Relaxed structures from a DFT study of Fe on Nb's site in Nb2O5 (C2/c)

They can include metastable forms and reference structures, such as a clean host or a free molecule. Learned potentials proposed many of the starting structures, and made any amorphous part.

A periodic cell (FeNb19O50, charge +3, net moment 2 μB), relaxed in HSE06 with forces of up to 0.47 eV/Å left:
70
Lattice="6.3972 -7.3394 0.0298 -7.8231 -2.4465 5.3619 -4.9713 -7.3394 -5.4214" pbc="T T T"
Nb -3.47 -10.984 -4.113
Nb -0.709 -13.461 -4.037
O -5.268 -6.657 -3.799
O -1.708 -10.089 -3.418
Fe -3.719 -5.93 -3.406
O -1.705 -14.988 -3.35
O -4.224 -9.474 -2.877
O 2.059 -11.825 -2.815
O -0.82 -7.582 -2.667
O -0.778 -12.431 -2.585
O -7.153 -10.064 -2.604
O -3.241 -11.804 -2.1
O 3.191 -9.449 -1.968
O -3.341 -6.932 -1.968
Nb -4.129 -13.254 -1.409
Nb -7.868 -8.579 -1.422
Nb -1.373 -6.066 -1.391
O 0.393 -5.448 -1.364
O -5.991 -12.892 -1.321
Nb -1.384 -10.94 -1.344
O 0.399 -10.286 -1.271
Nb -4.287 -8.616 -1.34
O -6.094 -7.978 -1.292
Nb 2.215 -6.091 -1.347
Nb 2.196 -10.843 -1.112
O -2.573 -14.396 -0.697
O -8.852 -11.881 -0.717
O -2.465 -9.454 -0.728
O -2.424 -4.548 -0.676
O 3.999 -7.003 -0.647
O -4.941 -10.141 -0.174
O -4.917 -5.196 -0.186
O 1.49 -7.569 -0.1
O 1.504 -2.578 -0.13
O -4.851 -15.657 0.046
O -7.829 -14.428 0.066
O -1.528 -11.999 0.076
O -8.059 -9.576 0.089
O -1.461 -7.097 0.074
O -1.411 -2.184 0.132
O -10.843 -9.444 0.377
O -4.007 -12.673 0.62
O -3.954 -7.726 0.646
O 2.476 -5.178 0.683
O -3.936 -2.766 0.661
Nb -8.347 -11.134 1.3
O -0.339 -9.226 1.317
Nb -2.121 -8.572 1.297
O -6.795 -6.828 1.263
Nb -8.587 -6.214 1.29
Nb -4.965 -6.223 1.266
Nb -2.089 -3.752 1.341
O -6.653 -11.753 1.427
Nb -4.822 -11.037 1.367
Nb 1.413 -8.499 1.408
O -0.295 -4.327 1.362
O -3.143 -10.149 1.958
O -9.732 -7.682 2.05
O -3.15 -5.235 1.987
O -5.713 -4.657 2.369
O -5.621 -9.539 2.543
O 0.75 -7.064 2.611
O -8.595 -5.187 2.731
O -2.164 -7.608 2.791
O -4.657 -6.994 3.332
O -4.682 -2.151 3.305
Nb -5.655 -3.73 3.836
O -1.04 -10.381 3.947
Nb -2.828 -10.987 4.047
Nb -2.852 -6.101 4.002

A periodic cell (FeNb19O50, charge +1, net moment 4 μB), relaxed in HSE06 with forces of up to 0.20 eV/Å left:
70
Lattice="6.3972 -7.3394 0.0298 -7.8231 -2.4465 5.3619 -4.9713 -7.3394 -5.4214" pbc="T T T"
Nb -0.611 -13.514 -4.063
Nb -3.512 -11.053 -4.081
O -5.202 -6.703 -3.992
Fe -3.529 -6.011 -3.838
O -1.697 -15.015 -3.379
O -1.733 -10.096 -3.402
O 2.185 -11.972 -2.818
O -4.237 -9.526 -2.845
O -0.742 -12.468 -2.617
O -7.153 -10.067 -2.615
O -0.738 -7.6 -2.604
O -3.258 -11.902 -2.063
O -3.279 -6.959 -2.09
O 3.172 -9.459 -1.989
Nb -4.193 -13.381 -1.354
Nb -1.414 -10.97 -1.383
Nb -7.842 -8.548 -1.418
Nb -4.226 -8.514 -1.398
O -6.061 -7.933 -1.358
Nb -1.435 -6.085 -1.403
O 0.359 -5.451 -1.37
O -6.028 -12.857 -1.333
Nb 2.179 -10.972 -1.316
O 0.369 -10.344 -1.339
Nb 2.165 -6.074 -1.318
O -2.493 -14.377 -0.692
O -8.858 -11.886 -0.712
O -2.455 -9.457 -0.731
O -2.443 -4.559 -0.705
O 3.977 -7.004 -0.643
O -4.941 -10.06 -0.154
O -4.937 -5.173 -0.155
O 1.469 -7.584 -0.094
O 1.471 -2.635 -0.095
O -4.987 -15.021 0.086
O -7.858 -14.425 0.071
O -1.489 -11.992 0.081
O -7.952 -9.543 0.084
O -1.482 -7.089 0.068
O -1.444 -2.183 0.12
O -3.956 -7.684 0.643
O -3.947 -2.783 0.646
O -3.964 -12.589 0.654
O -10.492 -9.93 0.694
O 2.448 -5.206 0.684
Nb -8.461 -11.075 1.303
Nb -4.903 -11.014 1.333
O -0.343 -9.217 1.325
Nb -2.141 -8.593 1.311
O -6.771 -6.802 1.29
Nb -8.562 -6.171 1.281
Nb -4.957 -6.18 1.308
O -0.346 -4.338 1.332
Nb -2.148 -3.722 1.321
O -6.721 -11.704 1.355
Nb 1.458 -8.586 1.372
O -3.152 -10.128 1.976
O -9.637 -7.703 1.962
O -3.168 -5.229 1.996
O -5.692 -4.643 2.503
O -5.633 -9.534 2.573
O 0.745 -7.115 2.642
O -2.177 -7.594 2.78
O -8.584 -5.184 2.756
O -4.666 -7.002 3.353
O -4.678 -2.138 3.362
Nb -2.874 -10.986 4.029
O -1.086 -10.352 3.987
Nb -2.879 -6.082 4.018
Nb -5.7 -3.664 3.965

A periodic cell (FeNb19O50, net moment 3 μB), relaxed in HSE06 with forces of up to 0.37 eV/Å left:
70
Lattice="6.3972 -7.3394 0.0298 -7.8231 -2.4465 5.3619 -4.9713 -7.3394 -5.4214" pbc="T T T"
Nb -0.579 -13.526 -4.068
Nb -3.519 -11.06 -4.079
O -5.186 -6.736 -4.038
Fe -3.451 -6.095 -3.936
O -1.694 -15.01 -3.409
O -1.75 -10.114 -3.385
O 2.224 -12.015 -2.837
O -4.241 -9.548 -2.822
O -0.731 -12.49 -2.615
O -7.141 -10.055 -2.623
O -0.737 -7.598 -2.573
O -3.243 -6.985 -2.094
O -3.254 -11.923 -2.042
O 3.148 -9.466 -2.009
Nb -1.424 -10.98 -1.389
Nb 2.174 -11.012 -1.362
O 0.367 -10.374 -1.366
Nb -7.829 -8.533 -1.418
Nb -4.226 -8.51 -1.393
O -6.039 -7.896 -1.391
Nb -1.447 -6.087 -1.388
O 0.353 -5.447 -1.362
Nb -4.207 -13.405 -1.337
O -6.032 -12.845 -1.334
Nb 2.157 -6.069 -1.304
O -2.478 -14.358 -0.688
O -8.856 -11.885 -0.715
O -2.444 -9.456 -0.72
O 3.975 -7.001 -0.65
O -2.449 -4.558 -0.707
O -4.944 -10.04 -0.14
O 1.462 -7.583 -0.096
O -4.939 -5.16 -0.14
O 1.457 -2.682 -0.103
O -4.953 -15.05 0.04
O -7.852 -14.425 0.075
O -1.485 -11.984 0.091
O -7.862 -9.505 0.069
O -1.485 -7.076 0.085
O -1.462 -2.183 0.101
O -3.956 -2.782 0.644
O -3.98 -12.581 0.665
O -10.398 -10.04 0.682
O -3.961 -7.663 0.663
O 2.452 -5.214 0.689
O -6.795 -11.633 1.304
Nb -8.616 -11.001 1.293
Nb -4.997 -11.031 1.328
O -0.351 -9.206 1.332
Nb -2.162 -8.605 1.327
O -6.768 -6.774 1.311
Nb -8.571 -6.162 1.278
Nb -4.962 -6.145 1.343
O -0.362 -4.342 1.329
Nb -2.153 -3.707 1.317
Nb 1.459 -8.595 1.367
O -9.598 -7.715 1.932
O -3.162 -10.121 1.987
O -3.162 -5.221 2.004
O -5.637 -9.529 2.585
O 0.745 -7.114 2.644
O -5.659 -4.622 2.582
O -2.181 -7.592 2.789
O -8.593 -5.182 2.764
O -4.664 -7 3.368
O -4.66 -2.111 3.356
Nb -2.887 -10.983 4.009
O -1.096 -10.342 4.005
Nb -2.879 -6.071 4.03
Nb -5.697 -3.599 4.044

A periodic cell (FeNb19O50, charge -2, net moment 5 μB), relaxed in HSE06 with forces of up to 0.29 eV/Å left:
70
Lattice="6.3972 -7.3394 0.0298 -7.8231 -2.4465 5.3619 -4.9713 -7.3394 -5.4214" pbc="T T T"
Nb -0.632 -13.528 -4.076
O -5.333 -6.803 -4.071
Nb -3.53 -11.093 -4.029
Fe -3.503 -6.136 -4.008
O -1.718 -15.033 -3.399
O -1.744 -10.115 -3.405
O 2.173 -11.952 -2.811
O -4.236 -9.531 -2.823
O -0.724 -12.501 -2.597
O -7.127 -10.049 -2.622
O -0.742 -7.595 -2.582
O -3.222 -11.898 -2.036
O 3.152 -9.44 -2.005
O -3.228 -7.011 -2.012
O -6.063 -12.751 -1.393
Nb -1.497 -11.04 -1.394
Nb 2.117 -10.98 -1.356
O 0.33 -10.364 -1.375
Nb -7.821 -8.518 -1.407
Nb -4.219 -8.517 -1.368
O -6.028 -7.889 -1.377
Nb -1.464 -6.076 -1.381
Nb -4.317 -13.561 -1.272
Nb 2.147 -6.069 -1.312
O 0.353 -5.454 -1.349
O -2.391 -14.331 -0.69
O -8.825 -11.91 -0.741
O -2.448 -9.447 -0.696
O 3.959 -7.004 -0.669
O -2.45 -4.555 -0.701
O -4.905 -14.932 -0.21
O -4.938 -10.029 -0.124
O 1.466 -7.614 -0.126
O -4.943 -5.145 -0.13
O 1.46 -2.716 -0.077
O -7.848 -14.421 0.07
O -1.451 -11.955 0.124
O -7.827 -9.508 0.069
O -1.465 -7.066 0.101
O -1.466 -2.179 0.102
O -10.294 -10.166 0.59
O -3.952 -12.558 0.679
O -3.956 -7.653 0.685
O 2.418 -5.23 0.669
O -3.95 -2.772 0.687
O -6.769 -11.651 1.286
Nb -8.627 -11.013 1.286
Nb -4.997 -11.043 1.335
O -0.355 -9.213 1.347
Nb -2.159 -8.605 1.313
O -6.753 -6.773 1.329
Nb -8.573 -6.162 1.305
O -0.375 -4.334 1.326
Nb -2.171 -3.702 1.321
Nb 1.453 -8.572 1.38
Nb -4.972 -6.13 1.358
O -3.154 -10.108 2
O -9.504 -7.656 1.984
O -3.157 -5.224 1.996
O -5.648 -9.525 2.571
O 0.762 -7.078 2.561
O -5.634 -4.646 2.605
O -2.166 -7.592 2.786
O -8.57 -5.145 2.779
O -4.663 -7.014 3.364
O -4.658 -2.117 3.37
Nb -2.883 -10.984 4.008
O -1.08 -10.345 4.03
Nb -2.86 -6.071 4.02
Nb -5.682 -3.611 4.09

A periodic cell (FeNb19O50, charge -3, net moment 4 μB), relaxed in HSE06 with forces of up to 0.13 eV/Å left:
70
Lattice="6.3972 -7.3394 0.0298 -7.8231 -2.4465 5.3619 -4.9713 -7.3394 -5.4214" pbc="T T T"
Nb -0.632 -13.537 -4.083
Nb -3.535 -11.093 -4.026
O -5.406 -6.882 -4.042
Fe -3.521 -6.154 -3.961
O -1.729 -15.039 -3.387
O -1.733 -10.118 -3.419
O 2.123 -11.894 -2.8
O -4.236 -9.515 -2.831
O -0.72 -12.498 -2.586
O -7.118 -10.049 -2.615
O -0.751 -7.593 -2.588
O -3.215 -11.86 -2.068
O 3.161 -9.422 -2.005
O -3.23 -7.018 -1.949
O -6.067 -12.731 -1.407
Nb -1.493 -11.052 -1.413
O 0.317 -10.33 -1.365
Nb -7.822 -8.513 -1.405
Nb -4.218 -8.524 -1.357
O -6.03 -7.887 -1.359
Nb -1.479 -6.076 -1.384
Nb -4.334 -13.586 -1.257
Nb 2.104 -10.963 -1.346
Nb 2.139 -6.069 -1.316
O 0.351 -5.46 -1.348
O -8.801 -11.932 -0.761
O -2.38 -14.323 -0.69
O -2.449 -9.445 -0.69
O 3.951 -7.003 -0.673
O -2.448 -4.551 -0.7
O -4.908 -14.929 -0.277
O -4.936 -10.035 -0.12
O 1.47 -7.624 -0.138
O -4.946 -5.134 -0.123
O 1.456 -2.718 -0.085
O -7.838 -14.435 0.07
O -1.447 -11.948 0.121
O -7.81 -9.508 0.067
O -1.448 -7.06 0.11
O -1.465 -2.18 0.1
O -10.24 -10.238 0.54
O -3.953 -12.563 0.671
O -3.955 -7.654 0.697
O 2.392 -5.229 0.653
O -3.943 -2.762 0.71
O -6.754 -11.665 1.275
Nb -4.999 -11.05 1.345
Nb -8.63 -11.016 1.277
O -0.357 -9.223 1.349
Nb -2.156 -8.61 1.303
O -6.748 -6.773 1.329
Nb -8.576 -6.158 1.305
O -0.381 -4.327 1.323
Nb -2.185 -3.695 1.325
Nb 1.445 -8.548 1.396
Nb -4.975 -6.125 1.365
O -3.149 -10.106 2.001
O -9.465 -7.633 2.002
O -3.143 -5.229 1.994
O 0.771 -7.059 2.525
O -5.655 -9.526 2.562
O -5.617 -4.657 2.608
O -2.154 -7.599 2.78
O -8.562 -5.127 2.778
O -4.663 -7.024 3.359
O -4.66 -2.116 3.374
Nb -2.881 -10.98 4.01
O -1.078 -10.337 4.027
Nb -2.847 -6.084 4.015
Nb -5.683 -3.607 4.108

A periodic cell (FeNb19O50, charge -1, net moment 2 μB), relaxed in HSE06 with forces of up to 0.33 eV/Å left:
70
Lattice="6.3972 -7.3394 0.0298 -7.8231 -2.4465 5.3619 -4.9713 -7.3394 -5.4214" pbc="T T T"
Nb -0.568 -13.541 -4.076
Nb -3.523 -11.085 -4.057
O -5.227 -6.725 -4.064
Fe -3.442 -6.04 -3.929
O -1.703 -15.031 -3.406
O -1.764 -10.124 -3.387
O 2.215 -11.995 -2.843
O -4.246 -9.55 -2.815
O -0.738 -12.499 -2.604
O -7.132 -10.059 -2.629
O -0.742 -7.6 -2.577
O -3.246 -6.971 -2.124
O -3.266 -11.954 -2.008
O 3.143 -9.455 -2.01
Nb -1.455 -11.022 -1.401
Nb 2.15 -11 -1.368
O 0.349 -10.381 -1.377
Nb -7.817 -8.527 -1.419
Nb -4.215 -8.506 -1.392
O -6.024 -7.889 -1.399
Nb -1.449 -6.08 -1.4
O 0.351 -5.447 -1.362
Nb -4.252 -13.491 -1.277
O -6.042 -12.826 -1.343
Nb 2.154 -6.067 -1.301
O -2.425 -14.349 -0.681
O -8.844 -11.902 -0.724
O -2.449 -9.453 -0.723
O 3.969 -7.002 -0.653
O -2.454 -4.557 -0.715
O -4.943 -10.023 -0.137
O 1.459 -7.591 -0.1
O -4.943 -5.15 -0.141
O 1.448 -2.706 -0.086
O -4.91 -14.998 0
O -7.86 -14.424 0.074
O -1.471 -11.971 0.11
O -7.832 -9.506 0.061
O -1.489 -7.075 0.07
O -1.466 -2.181 0.098
O -10.332 -10.101 0.628
O -3.959 -2.782 0.647
O -3.963 -12.561 0.686
O -3.959 -7.647 0.663
O 2.426 -5.223 0.679
O -6.794 -11.627 1.286
Nb -8.664 -10.991 1.277
Nb -5.019 -11.031 1.322
O -0.352 -9.2 1.334
Nb -2.166 -8.607 1.316
O -6.757 -6.768 1.323
Nb -8.567 -6.158 1.294
O -0.374 -4.349 1.329
Nb -2.157 -3.709 1.312
Nb 1.466 -8.59 1.374
Nb -4.967 -6.126 1.353
O -9.551 -7.69 1.939
O -3.158 -10.111 1.994
O -3.158 -5.222 1.999
O -5.641 -9.528 2.587
O 0.742 -7.128 2.649
O -5.642 -4.632 2.608
O -2.177 -7.589 2.78
O -8.581 -5.168 2.78
O -4.663 -7.009 3.365
O -4.653 -2.119 3.361
Nb -2.888 -10.985 4.003
O -1.094 -10.34 4.014
Nb -2.877 -6.073 4.028
Nb -5.696 -3.591 4.083

A periodic cell (FeNb19O50, charge -1, net moment 4 μB), relaxed in HSE06 with forces of up to 0.26 eV/Å left:
70
Lattice="6.3972 -7.3394 0.0298 -7.8231 -2.4465 5.3619 -4.9713 -7.3394 -5.4214" pbc="T T T"
Nb -0.611 -13.532 -4.069
Nb -3.523 -11.073 -4.074
O -5.301 -6.773 -4.045
Fe -3.461 -6.093 -3.952
O -1.726 -15.021 -3.388
O -1.763 -10.135 -3.392
O 2.165 -11.913 -2.809
O -4.252 -9.543 -2.827
O -0.748 -12.484 -2.59
O -7.126 -10.054 -2.619
O -0.747 -7.597 -2.594
O -3.257 -6.97 -2.151
O -3.277 -11.941 -2.017
O 3.161 -9.424 -2.005
Nb -1.429 -11.003 -1.4
Nb -7.823 -8.537 -1.407
Nb -4.222 -8.514 -1.391
O -6.03 -7.892 -1.386
Nb -1.455 -6.068 -1.411
O 0.35 -5.446 -1.365
Nb -4.214 -13.446 -1.292
O -6.023 -12.849 -1.323
Nb 2.151 -10.962 -1.347
O 0.339 -10.328 -1.348
Nb 2.152 -6.071 -1.313
O -2.446 -14.359 -0.672
O -8.822 -11.927 -0.747
O -2.451 -9.449 -0.732
O 3.959 -6.999 -0.651
O -2.449 -4.55 -0.707
O -4.934 -10.029 -0.14
O 1.458 -7.59 -0.098
O -4.944 -5.134 -0.133
O 1.441 -2.72 -0.113
O -4.953 -15.072 -0.008
O -7.867 -14.432 0.081
O -1.471 -11.965 0.104
O -7.819 -9.518 0.067
O -1.489 -7.075 0.054
O -1.462 -2.179 0.102
O -10.285 -10.183 0.588
O -3.955 -7.646 0.646
O -3.965 -12.576 0.683
O 2.409 -5.228 0.677
O -3.953 -2.763 0.684
O -6.769 -11.65 1.28
Nb -8.645 -11.015 1.275
Nb -5.009 -11.035 1.33
O -0.355 -9.203 1.337
Nb -2.164 -8.605 1.306
O -6.752 -6.767 1.317
Nb -8.558 -6.145 1.301
Nb -4.958 -6.124 1.345
O -0.372 -4.346 1.338
Nb -2.158 -3.707 1.32
Nb 1.459 -8.584 1.384
O -3.149 -10.104 1.992
O -9.538 -7.661 1.96
O -3.144 -5.227 1.999
O -5.65 -9.529 2.573
O -5.631 -4.639 2.593
O 0.736 -7.121 2.66
O -2.167 -7.592 2.774
O -8.567 -5.146 2.78
O -4.66 -7.021 3.36
O -4.652 -2.119 3.366
Nb -2.878 -10.971 4.013
O -1.078 -10.337 4.025
Nb -2.867 -6.096 4.027
Nb -5.68 -3.6 4.072

A periodic cell (FeNb19O50, charge +4, net moment 1 μB), relaxed in HSE06 with forces of up to 0.37 eV/Å left:
70
Lattice="6.3972 -7.3394 0.0298 -7.8231 -2.4465 5.3619 -4.9713 -7.3394 -5.4214" pbc="T T T"
Nb -3.455 -10.954 -4.122
Nb -0.749 -13.43 -4.045
O -5.22 -6.606 -3.843
O -1.703 -10.076 -3.428
O -1.717 -14.96 -3.34
Fe -3.821 -5.844 -3.245
O -4.209 -9.444 -2.9
O 1.972 -11.754 -2.823
O -0.856 -7.547 -2.676
O -0.764 -12.424 -2.585
O -7.138 -10.043 -2.593
O -3.229 -11.785 -2.096
O 3.18 -9.443 -1.975
O -3.41 -6.849 -1.95
Nb -4.139 -13.199 -1.376
Nb -7.875 -8.569 -1.431
Nb -1.348 -6.025 -1.399
O 0.401 -5.425 -1.352
O -5.994 -12.865 -1.318
Nb -1.372 -10.928 -1.337
O 0.412 -10.276 -1.26
Nb -4.347 -8.696 -1.299
O -6.099 -7.942 -1.311
Nb 2.235 -6.087 -1.35
Nb 2.216 -10.755 -0.968
O -2.628 -14.406 -0.68
O -8.855 -11.884 -0.74
O -2.467 -9.443 -0.74
O 4 -7.002 -0.662
O -2.438 -4.506 -0.653
O -4.974 -10.173 -0.192
O -4.917 -5.187 -0.215
O 1.504 -2.649 -0.195
O 1.481 -7.549 -0.089
O -1.482 -7.077 0.049
O -7.823 -14.425 0.053
O -1.544 -11.999 0.071
O -8.016 -9.573 0.077
O -1.413 -2.179 0.133
O -10.925 -8.767 0.159
O -10.638 -9.895 0.449
O -4.03 -12.666 0.633
O -3.973 -7.734 0.61
O 2.498 -5.181 0.7
O -3.952 -2.718 0.72
O -6.811 -6.833 1.243
Nb -4.978 -6.223 1.232
Nb -8.353 -11.11 1.297
O -0.361 -9.22 1.308
Nb -2.131 -8.556 1.272
Nb -8.594 -6.208 1.292
O -6.665 -11.741 1.449
Nb -4.834 -11.038 1.409
O -0.273 -4.33 1.394
Nb -2.053 -3.751 1.365
Nb 1.356 -8.414 1.458
O -3.16 -10.14 1.953
O -3.154 -5.215 1.975
O -9.789 -7.633 2.092
O -5.745 -4.657 2.287
O -5.644 -9.527 2.534
O 0.706 -7.041 2.641
O -8.593 -5.171 2.728
O -2.176 -7.59 2.765
O -4.669 -6.986 3.314
O -4.688 -2.161 3.303
Nb -5.633 -3.779 3.778
Nb -2.796 -10.981 4.048
O -1.008 -10.393 3.965
Nb -2.846 -6.103 3.989

A periodic cell (FeNb19O50, charge +4, net moment 3 μB), relaxed in HSE06 with forces of up to 0.23 eV/Å left:
70
Lattice="6.3972 -7.3394 0.0298 -7.8231 -2.4465 5.3619 -4.9713 -7.3394 -5.4214" pbc="T T T"
Nb -0.763 -13.424 -4.051
Nb -3.459 -10.944 -4.121
O -5.218 -6.613 -3.846
O -1.702 -10.075 -3.431
O -1.717 -14.962 -3.344
Fe -3.814 -5.862 -3.266
O -4.201 -9.436 -2.91
O 1.995 -11.767 -2.837
O -0.847 -7.55 -2.665
O -0.767 -12.429 -2.585
O -7.139 -10.042 -2.594
O -3.231 -11.789 -2.097
O 3.182 -9.448 -1.986
O -3.401 -6.857 -1.953
Nb -4.14 -13.206 -1.38
Nb -7.875 -8.577 -1.441
Nb 2.237 -6.094 -1.358
Nb -1.341 -6.027 -1.401
O -5.994 -12.873 -1.321
Nb -1.373 -10.929 -1.34
O 0.412 -10.287 -1.278
Nb -4.348 -8.694 -1.301
O -6.097 -7.938 -1.319
O 0.403 -5.422 -1.348
Nb 2.218 -10.766 -0.981
O -2.639 -14.42 -0.684
O -8.857 -11.89 -0.742
O -2.466 -9.443 -0.742
O 4 -7.002 -0.67
O -2.436 -4.506 -0.655
O -4.978 -10.177 -0.204
O -4.922 -5.195 -0.23
O 1.5 -2.644 -0.196
O 1.484 -7.554 -0.1
O -7.813 -14.433 0.053
O -1.546 -12.006 0.066
O -8.024 -9.573 0.075
O -1.48 -7.074 0.058
O -1.415 -2.177 0.128
O -10.97 -8.746 0.171
O -10.614 -9.86 0.419
O -4.028 -12.668 0.629
O -3.973 -7.737 0.601
O 2.501 -5.178 0.7
O -3.956 -2.723 0.706
O -6.805 -6.835 1.239
Nb -4.98 -6.223 1.224
Nb -8.352 -11.11 1.301
O -0.36 -9.228 1.294
Nb -2.128 -8.551 1.263
Nb -8.592 -6.211 1.295
O -6.665 -11.739 1.444
Nb -4.832 -11.039 1.401
O -0.276 -4.326 1.397
Nb -2.058 -3.752 1.358
Nb 1.353 -8.416 1.45
O -3.163 -10.14 1.947
O -3.153 -5.212 1.966
O -9.761 -7.634 2.097
O -5.739 -4.665 2.288
O -5.652 -9.525 2.522
O 0.7 -7.047 2.631
O -8.585 -5.17 2.728
O -2.177 -7.592 2.763
O -4.664 -6.992 3.313
O -4.687 -2.161 3.292
Nb -5.631 -3.777 3.777
Nb -2.796 -10.982 4.041
O -1.006 -10.392 3.96
Nb -2.848 -6.109 3.989

A periodic cell (FeNb19O50, charge +6, net moment 1 μB), relaxed in HSE06 with forces of up to 0.37 eV/Å left:
70
Lattice="6.3972 -7.3394 0.0298 -7.8231 -2.4465 5.3619 -4.9713 -7.3394 -5.4214" pbc="T T T"
Nb -3.533 -10.976 -4.102
Nb -0.985 -13.582 -4.009
O -5.55 -7.007 -3.761
Fe -4.145 -6.16 -3.483
O -1.683 -10.12 -3.417
O -1.795 -15.084 -3.264
O -4.236 -9.563 -2.871
O 2.075 -11.998 -2.772
O -0.852 -7.599 -2.651
O -0.788 -12.476 -2.629
O -7.134 -10.083 -2.602
O -3.249 -11.891 -2.136
O -3.405 -6.997 -2.103
O 3.222 -9.515 -1.993
Nb -1.307 -10.822 -1.513
Nb -4.148 -13.295 -1.4
O -6.046 -12.855 -1.364
O 0.436 -10.265 -1.383
Nb -7.906 -8.583 -1.362
Nb 2.211 -6.116 -1.389
O 0.388 -5.492 -1.358
Nb -4.314 -8.683 -1.323
Nb -1.353 -6.156 -1.323
O -6.114 -8.054 -1.235
Nb 2.265 -10.908 -1.132
O -2.434 -9.451 -0.778
O -2.5 -14.354 -0.714
O -8.809 -11.99 -0.723
O 4.008 -6.988 -0.667
O -2.415 -4.596 -0.732
O -4.911 -10.202 -0.171
O -4.931 -5.224 -0.196
O 1.52 -2.51 -0.066
O -1.38 -11.857 0.044
O 1.526 -7.552 -0.038
O -7.291 -14.717 0.09
O -8.168 -9.634 0.115
O -1.407 -7.118 0.147
O -1.4 -2.136 0.13
O -6.059 -15.005 0.181
O -3.943 -12.696 0.617
O -3.917 -7.761 0.6
O 2.569 -5.132 0.616
O -3.94 -2.812 0.632
O -10.278 -8.202 1.103
Nb -8.36 -5.873 1.116
O -6.76 -6.898 1.222
Nb -4.99 -6.282 1.225
Nb -8.329 -11.146 1.3
O -0.37 -9.323 1.282
Nb -2.147 -8.63 1.301
O -0.298 -4.365 1.279
Nb -2.027 -3.579 1.262
O -6.649 -11.814 1.4
Nb -4.846 -11.103 1.376
Nb 1.331 -8.566 1.411
O -9.469 -7.645 1.911
O -3.149 -10.179 1.992
O -3.092 -5.237 1.964
O -5.693 -4.721 2.377
O -5.646 -9.592 2.526
O 0.706 -7.155 2.666
O -8.515 -5.142 2.735
O -2.144 -7.661 2.79
O -4.6 -7.031 3.308
O -4.685 -2.207 3.333
Nb -2.835 -5.952 3.667
Nb -5.646 -3.77 3.836
Nb -2.774 -10.934 3.994
O -1.004 -10.332 4.013

A periodic cell (FeNb19O50, charge +6, net moment 5 μB), relaxed in HSE06 with forces of up to 0.21 eV/Å left:
70
Lattice="6.3972 -7.3394 0.0298 -7.8231 -2.4465 5.3619 -4.9713 -7.3394 -5.4214" pbc="T T T"
Nb -3.519 -10.982 -4.104
Nb -0.967 -13.581 -4.015
O -5.533 -7.05 -3.726
Fe -4.174 -6.148 -3.457
O -1.684 -10.123 -3.421
O -1.793 -15.078 -3.27
O -4.235 -9.57 -2.876
O 2.046 -11.994 -2.784
O -0.782 -12.477 -2.632
O -7.137 -10.081 -2.609
O -0.845 -7.607 -2.647
O -3.241 -11.891 -2.124
O -3.414 -6.985 -2.124
O 3.22 -9.522 -1.998
Nb -1.304 -10.827 -1.514
Nb -4.15 -13.292 -1.395
O -6.051 -12.83 -1.374
O 0.44 -10.266 -1.382
Nb -7.914 -8.582 -1.366
Nb 2.217 -6.115 -1.387
O 0.398 -5.485 -1.357
Nb -4.318 -8.689 -1.328
Nb -1.343 -6.143 -1.334
O -6.12 -8.064 -1.238
Nb 2.265 -10.885 -1.103
O -2.436 -9.457 -0.785
O -2.497 -14.343 -0.714
O -8.815 -11.983 -0.726
O 4.013 -7.004 -0.661
O -2.415 -4.593 -0.733
O -4.915 -10.198 -0.178
O -4.921 -5.224 -0.2
O 1.519 -2.54 -0.082
O -1.372 -11.852 0.05
O 1.518 -7.561 -0.043
O -7.32 -14.715 0.084
O -8.169 -9.631 0.114
O -1.418 -7.121 0.122
O -1.398 -2.159 0.125
O -6.08 -14.989 0.193
O -3.942 -12.686 0.619
O -3.922 -7.763 0.588
O 2.572 -5.153 0.623
O -3.944 -2.806 0.641
O -10.296 -8.162 1.112
Nb -8.357 -5.879 1.114
O -6.748 -6.891 1.218
Nb -4.979 -6.279 1.223
Nb -8.328 -11.143 1.301
O -0.373 -9.318 1.285
Nb -2.149 -8.631 1.291
O -0.287 -4.376 1.294
Nb -2.016 -3.599 1.271
O -6.648 -11.811 1.401
Nb -4.844 -11.096 1.374
Nb 1.327 -8.554 1.416
O -9.449 -7.661 1.916
O -3.147 -10.177 1.99
O -3.097 -5.24 1.969
O -5.69 -4.71 2.376
O -5.637 -9.592 2.527
O 0.703 -7.14 2.663
O -8.518 -5.145 2.727
O -2.144 -7.65 2.773
O -4.608 -7.035 3.313
O -4.689 -2.2 3.335
Nb -2.83 -5.955 3.682
Nb -5.64 -3.773 3.838
Nb -2.771 -10.945 3.998
O -1.004 -10.344 4.022
